First-principles data

With HSE06@PBE, we obtain for SnGeSi₂O₈ (Pm, monoclinic) a calculated bandgap energy of 3.84 eV.
Calculations on Fe₃PtNi₈ (Pmmm, orthorhombic) with DFT-PBEsol yield an E_f of -0.10 eV per atom.
With PBE+D3(BJ), we obtain for WMo₃Te₈ (Pm, monoclinic) (under biaxial strain of +2% in the (001) plane, other dimensions fixed) a N(E) within ~0.4 eV of EF of 0.370 states/eV per atom, a strain energy per atom of 10.54 meV/atom and a ⟨σ∥⟩ (tension positive) of 3.496 GPa.
Calculations on CdIn₄As₄S (R3m, rhombohedral) (+1.5% equibiaxial strain in (10-10)) with SevenNet-0 (machine-learned potential) yield a mean atomic volume of 29.5 Å3/atom.
With GFN1-xTB (tight binding), we obtain for HfTi₆N₇ (I4/mmm, tetragonal) (-1% equibiaxial strain in (001)) a mean atomic volume of 9.2 Å3/atom.
With DFT-r2SCAN, we obtain for a sheet of Hf4TiSe10 an ionization potential of 5.62 eV.
With DFT-PBEsol, we obtain for a sheet of Hf3TaS6Se2 (+6% biaxial strain in its plane) an average distance from each atom to its closest neighbor of 2.557 Å, a vertical distance between the top and bottom atoms of 3.063 Å, a shortest S–neighbor distance in the first coordination shell of 2.486 Å and a longest S bond length in the first coordination shell of 2.596 Å.
Calculations on MgGeO3 (R32) with DFT-PBEsol yield an effective mass of electrons of 0.30 m₀.
With SevenNet-l3i5 (machine-learned potential), we obtain for Li6CSe (R-3m) an E_f of -0.27 eV per atom.
With DFT-r2SCAN, we obtain for IrMoO₅ (Amm2, orthorhombic) (-2.4% equibiaxial strain in (001)) a longest Ir bond length in the first coordination shell of 2.055 Å and a strain along the (001) plane normal of 1.105 %.
Calculations on an atomically thin sheet of WMo₃SSe₇ (biaxial in-plane strain ε = +1%) with DFT-r2SCAN yield a calculated minimum direct band gap of 1.452 eV.
Calculations on GeF₂ (germanium(II) fluoride) (P2₁2₁2₁, orthorhombic) (uniaxially strained by +3% along [001]) with HSE06@PBE yield a calculated bandgap energy of 5.17 eV.
With DFT-PBE, we obtain for CrFe₂CoNi₈ (P4/mmm, tetragonal) a total magnetic moment per atom of 1.00 μB per atom.
Calculations on In2Ag3Sn2 (C2/m) (+2.25% shear strain between [100] and [010]) with DFT-PBE yield an average distance from each atom to its closest neighbor of 2.943 Å, a shortest Ag–neighbor distance in the first coordination shell of 2.925 Å and a longest Ag bond length in the first coordination shell of 2.999 Å.
With DFT (LDA), we obtain for NiZnSSe (Cm, monoclinic) (remark: doubtful: it includes the strain energy of another functional's geometry) an E_f of -0.39 eV per atom.
With DFT-PBE, we obtain for spinel ZnNi₂O₄ an a-axis length of 8.281 Å, a D_calc of 5.772 g/cc, an average distance from each atom to its closest neighbor of 1.968 Å, a shortest O–neighbor distance in the first coordination shell of 1.964 Å and a longest O bond length in the first coordination shell of 1.988 Å.
Calculations on NaMgAs (P4/nmm, tetragonal) (under an applied pressure of 2 GPa) with HSE06@PBE yield a calculated bandgap energy of 1.98 eV.
With PET-OMAD-S (machine-learned potential), we obtain for LuScSi₂Se₇ (C2, monoclinic) (under an applied pressure of 8 GPa) a mean atomic volume of 22.0 Å3/atom.
With Stillinger-Weber (force field), we obtain for CdZn₂S₂Se (P3m1, trigonal) (+2.4% equibiaxial strain in (0001)) a strain energy per atom of 10.98 meV/atom and a ⟨σ∥⟩ (tension positive) of 3.279 GPa.
Calculations on Ti₃Nb₃C₄ (P3m1, trigonal) with MACE-MPA-0 (machine-learned potential) yield a mean atomic volume of 13.0 Å3/atom.
With PET-MAD-S 1.6 (machine-learned potential), we obtain for PtCu₃Al₆ (Pm, monoclinic) an E_f of -0.43 eV per atom.
With r2SCAN+D3(BJ), we obtain for GeSi3C6 (Cm) (+2.4% biaxial strain in the (010) plane, other dimensions held) a calculated bandgap energy of 0.00 eV.
With DFT-PBEsol, we obtain for CaZnO₂ (P3m1, trigonal) a calculated minimum direct band gap of 1.651 eV.
Calculations on NaLiNb2O6 (R32) with DFT-PBE yield an E_f of -2.54 eV per atom.
Calculations on GaB₃P₄ (P-43m, cubic) with MACE-MPA-0 (machine-learned potential) yield a Voigt–Reuss–Hill shear modulus of 62.63 GPa, an E_VRH of 160.3 GPa, a C11 of 174.9 GPa, a C12 of 94.68 GPa, a C44 of 84.44 GPa and a Hill-averaged Poisson ratio of 0.280.
Calculations on a sheet of VSnS2Se2 (-0.75% uniaxial strain in its plane, at right angles to a shortest lattice vector) with DFT-PBE yield an in-plane strain perpendicular to the loading direction of 0.201 %.
With MACE-MPA-0 (machine-learned potential), we obtain for ScPt₃ (Pm-3m, cubic) (with the lattice vectors of GdPt₃) an aggregate compressional wave velocity VP of 3.710 km/s, a polycrystalline transverse sound velocity of 2.007 km/s and a Debye temperature (elastic) of 254.4 K.
Calculations on wurtzite gallium monophosphide with DFT-PBEsol yield a compression modulus of 85 GPa. Experiment gives GaP (zincblende, F-43m) a bulk modulus of 88.7 GPa.
With PBE+U, we obtain for Mn₃VTaO₉ (P2₁, monoclinic) an E_f of -2.35 eV per atom.
With DFT-PBEsol, we obtain for Ir₃Co₅ (Fmm2, orthorhombic) (-3.6% equibiaxial strain in (100)) a mean atomic volume of 11.4 Å3/atom.
Calculations on aktashite (Cu₆Hg₃As₄S₁₂) with DFT-PBEsol yield a mean atomic volume of 19.8 Å3/atom. As measured, it has a volume of 20.31 Å³/atom (diffraction).
With MS2, we obtain for ZrTa3Si4 (Pmm2) a N(E) within ~0.2 eV of EF of 0.445 states/eV per atom.